When calcite-type FeBO3 in R-3c is calculated with r2SCAN+U, the proportion of the positive part of the thermal expansion coefficient α at 300 K cancelled by phonons with Grüneisen parameter γ < 0, from r2SCAN with a Hubbard U correction is 0.00 %, the αV/3 (r2SCAN+U, full QHA, 300 K) is 6.5 ppm/°C, the maximum directional thermal expansion coefficient at 300 K (r2SCAN+U) is 12.5 ppm/°C, the lowest eigenvalue α_min of the thermal expansion tensor (r2SCAN+U, T = 300 K) is 3.2 ppm/°C and the thermal expansion coefficient along the axis of lowest expansion at 300 K (r2SCAN+U) is 3.2 ppm/°C. Experimentally, FeBO3 (R-3c) has a linear thermal expansion coefficient of 8 10⁻⁶/K (powder, 295 to 903 K, high-temperature X-ray diffraction).